{"formula": "Ba2HfRuO6", "sg": "P4/mmm, No. 123", "case": "-0.8% (001) biaxial strain", "xc": "HSE03", "remark": "not the ground state; doubtful: the k-mesh, or the interpolation on it, may be too coarse", "magnetic moment per atom [μB per atom]": 0.21}
{"formula": "CdNiS2", "sg": "Fd-3m", "xc": "PET-OMat-S (machine-learned potential)", "E_f [eV per atom]": -0.27}
{"formula": "ZrTi2N3", "sg": "P-3m1, No. 164", "case": "uniaxially strained by +0.75% along [0001]", "xc": "rev-vdW-DF2", "V/N [Å3/atom]": 10.4}
{"formula": "CoAl3", "sg": "Pm-3m, No. 221", "case": "uniaxially strained by -2.4% along [111]", "xc": "GGA-PBEsol", "remark": "doubtful", "average band velocity magnitude at EF [10⁵ m/s]": 5.502}
{"formula": "gamma-TaNO", "case": "+3% (001) biaxial strain", "xc": "PET-OMAD-S (machine-learned potential)", "E(ε) − E(0) [meV per atom]": 34.68, "⟨σ∥⟩ (tension positive) [GPa]": 13.24}
{"formula": "Y3Sc2AlN6", "sg": "Cm", "xc": "rSCAN", "hole effective mass (harmonic mean over directions) [mₑ]": 0.467}
{"formula": "MoSSe", "case": "sheet, +3.6% uniaxial strain along a shortest lattice vector, other dimensions held", "xc": "GFN1-xTB (tight binding)", "lowest zone-center optical phonon frequency (negative if imaginary) [cm-1]": 166.3}
{"formula": "SmSbTe", "sg": "P4/nmm, No. 129", "case": "[110], [001] shear strain component = +2.25%", "xc": "HSE", "remark": "doubtful: the run may have ended in a false, metastable or unconverged electronic or spin state", "magnetic moment per atom [μB per atom]": 1.68}
{"formula": "SrPbZr2O6", "sg": "I-42m, No. 121", "xc": "SevenNet-0 (machine-learned potential)", "E_f [eV per atom]": -2.86}
{"formula": "SrSc2HfO6", "sg": "Imm2, No. 44", "xc": "r2SCAN+rVV10", "calculated lowest direct bandgap [eV]": 4.450}
{"formula": "CdZnF4", "sg": "Cmmm, No. 65", "case": "external pressure of 6 GPa", "xc": "PBEsol+D3", "V/N [Å3/atom]": 12.6}
{"formula": "GeTiO3", "sg": "P4mm, No. 99", "xc": "GGA-PBE", "V/N [Å3/atom]": 13.3}
{"formula": "WMo", "sg": "I41/amd", "xc": "vdW-DF2", "E_f [eV per atom]": 0.00}
{"formula": "Ba2TiSnO6", "sg": "P4/mmm", "case": "+1% uniaxial strain along [001]", "xc": "r²SCAN", "V/N [Å3/atom]": 13.5}
{"formula": "V3O4", "sg": "Fd-3m", "case": "-1.2% biaxial strain in the (001) plane", "xc": "GGA-PBEsol", "V/N [Å3/atom]": 10.5}
{"formula": "YLuO3", "sg": "R32, No. 155", "case": "+1% (11-20) biaxial strain", "xc": "GGA-PBE", "E(ε) − E(0) [meV per atom]": 1.775, "⟨σ∥⟩ (tension positive) [GPa]": 2.163}
{"formula": "V3CN2", "sg": "R32", "case": "on the lattice of Nb3CN2", "xc": "DFT-LDA", "density of states within about 0.2 eV of the Fermi energy [states/eV per atom]": 0.839}
{"formula": "WMo3Se8", "sg": "Pmm2, No. 25", "xc": "rev-vdW-DF2", "V/N [Å3/atom]": 20.5}
{"formula": "WSSe", "sg": "P-3m1", "xc": "optB88-vdW", "remark": "without LO-TO splitting", "top zone-centre optical mode [cm-1]": 406, "experimental value": "WSSe (Janus 2H-type monolayer, P3m1): highest zone-centre phonon 420 cm⁻¹ (monolayer, 298 K, Raman)"}
{"formula": "Hg3SSeTe", "sg": "P3m1, No. 156", "xc": "GGA-PBEsol", "E_f [eV per atom]": -0.18}
{"formula": "Cu2SnF6", "sg": "P-31m, No. 162", "xc": "PBE+D3", "remark": "doubtful: it includes the strain energy of another functional's geometry", "E_f [eV per atom]": -1.80}
{"formula": "InAl3O6", "sg": "Cm, No. 8", "xc": "GGA-PBEsol", "calculated energy gap [eV]": 2.97}
{"formula": "NaMnSb", "sg": "P4/nmm", "case": "+2% uniaxial strain along [110], other dimensions held", "xc": "GGA-PBEsol", "calculated energy gap [eV]": 0.32}
{"formula": "BaCuF4", "sg": "Cmc2_1, No. 36", "case": "uniaxially strained by +1% along [100]", "xc": "PET-OMat-S (machine-learned potential)", "E(ε) − E(0) [meV per atom]": 0.120, "applied uniaxial stress (σ > 0 for tension) [GPa]": 0.255}
{"formula": "TiSi2O6", "sg": "C2, No. 5", "case": "+0.8% (001) biaxial strain", "xc": "GGA-PBEsol", "lattice constant a [Å]": 9.478, "b [Å]": 5.005, "c-axis lattice parameter [Å]": 5.680, "calculated density [g/cc]": 2.466, "nearest-neighbor distance averaged over all atoms [Å]": 1.647, "smallest first-neighbour distance of silicon [Å]": 1.627}
{"formula": "Mn2CoNi", "sg": "P4/mmm, No. 123", "xc": "MACE-MPA-0 (machine-learned potential)", "V/N [Å3/atom]": 12.3}
{"formula": "Ni3In2Bi2", "sg": "C2/m, No. 12", "xc": "DFT-LDA", "calculated energy gap [eV]": 0.00}
{"formula": "SnSiC2", "sg": "R3m, No. 160", "xc": "GGA-PBE", "calculated lowest direct bandgap [eV]": 2.204}
{"formula": "BSbO4", "sg": "I-4, No. 82", "xc": "GGA-PBEsol", "calculated density [g/cc]": 4.126, "nearest-neighbor distance averaged over all atoms [Å]": 1.546, "lattice constant a [Å]": 4.781, "c-axis lattice parameter [Å]": 6.921}
{"formula": "ScIn2AlO6", "sg": "R3, No. 146", "case": "-2.4% (0001) biaxial strain", "xc": "GGA-PBEsol", "V/N [Å3/atom]": 11.0}
{"formula": "CSi3", "sg": "Pm, No. 6", "xc": "GGA-PBEsol", "remark": "without LO-TO splitting", "top zone-centre optical mode [cm-1]": 764}
{"formula": "TaWSe4", "sg": "P-6m2", "xc": "TPSS", "density of states within about 0.2 eV of the Fermi energy [states/eV per atom]": 0.417}